Calculated properties

compound, symmetry, system, measured, functional, remark, result
Pb4SSe2Te, P2/m, -, -, r2SCAN meta-GGA, without LO-TO splitting, highest optical phonon frequency at Γ 164 cm^-1
Ti4C2SbAs, P-6m2, -, -, r2SCAN meta-GGA, -, computed E_gap 0.00 eV
AuSrSb, P-6m2, -1.6% [11-20] uniaxial strain, -, BEEF-vdW, -, "DOS within ~0.2 eV of E_F 0.136 states/eV per atom; total energy per atom referenced to zero strain 2.009 meV atom⁻¹; uniaxial stress (+ tensile, − compressive) -1.302 GPa"
Ag2In2SeSTe2, P1, -, -, r2SCAN meta-GGA, without LO-TO splitting, highest optical phonon frequency at Γ 290 cm^-1
SnZrBa2O6, Fm-3m, -, "BaZr0.5Sn0.5O3 (alloy, Pm-3m): band gap 4.2 eV (UV-vis diffuse reflectance at room temperature)", HSE06 hybrid DFT, -, computed E_gap 5.94 eV
Al6GaBN8, F-43m, -, -, DFT (PBEsol), without LO-TO splitting, highest optical phonon frequency at Γ 771 cm^-1
ordered In0.5Al0.5P0.5As0.5, P3m1, sheared by +1.5% between the [1-100] and [0001] axes, -, r2SCAN meta-GGA, without LO-TO splitting, highest optical phonon frequency at Γ 431 cm^-1
TlRbCs2F4, P2/m, -, -, HSE06 hybrid DFT, -, computed minimum direct band gap 5.597 eV
ordered Ta0.5Nb0.5OBr2I, Cm, +1.6% [001] uniaxial strain, -, r²SCAN+rVV10, -, "total energy per atom referenced to zero strain 0.397 meV atom⁻¹; uniaxial stress (+ tensile, − compressive) 0.283 GPa"
In2CaTe4, I-4, -, -, DD-r²SCANH, -, computed E_gap 2.01 eV
PtLaAs, I41md, +3% (110) biaxial strain, -, HSE06 hybrid DFT, -, computed E_gap 0.00 eV
CuPt-ordered Ga0.5Al0.5As, R3m, +1.5% (0001) biaxial strain, -, SevenNet-0 (machine-learned potential), -, atomic volume 24.1 Å^3/atom
V2Ag2MgBaO8, P-3, -, -, HSE06 hybrid DFT, -, ΔE_f -2.22 eV atom⁻¹
TiTaWRh, F-43m, -, -, DFT (PBEsol), -, EPC constant λ 0.161; mean free path l_e of conduction electrons at 300 K 16.82 nm
Ti2C, R-3m, -, -, r2SCAN meta-GGA, without LO-TO splitting, highest optical phonon frequency at Γ 639 cm^-1
Pd5Ta, Cmmm, "+2.4% (010) biaxial strain, out-of-plane dimension fixed", -, DFT (PBEsol), -, computed E_gap 0.00 eV
tetragonal SiS2, I-42d, +1.6% biaxial strain in the (100) plane, -, HSE06+BSE, -, n at 589 nm including e–h interaction 2.489
MoN, P63/mmc, +1% uniaxial strain along [0001], unstrained MoN (P63mc): volume 10.01 Å³/atom (diffraction), r²SCAN+D3(BJ), -, atomic volume 9.9 Å^3/atom
ordered Pt3Si0.5Ge1.5, C2/m, -, -, HISS, -, atomic volume 15.5 Å^3/atom
CuTi3, I4/mmm, -, -, r2SCAN meta-GGA, -, a-axis lattice constant 3.844 Å; lattice parameter c 8.391 Å; mass density 5.548 g/cm3; mean nearest-neighbor separation 2.718 Å
Rb2PbCd2Te4, C2/m, -, -, PET-MAD-S 1.6 (machine-learned potential), -, bulk modulus K 19 GPa
Ba2GeTe4, P21/m, -, -, DFT (PBEsol), -, atomic volume 36.5 Å^3/atom
HfCrAs2, P-3m1, +2% (0001) biaxial strain, -, N12, -, atomic volume 17.1 Å^3/atom
CdZn3S2Te2, Pm, -, -, B1WC, -, computed E_gap 1.34 eV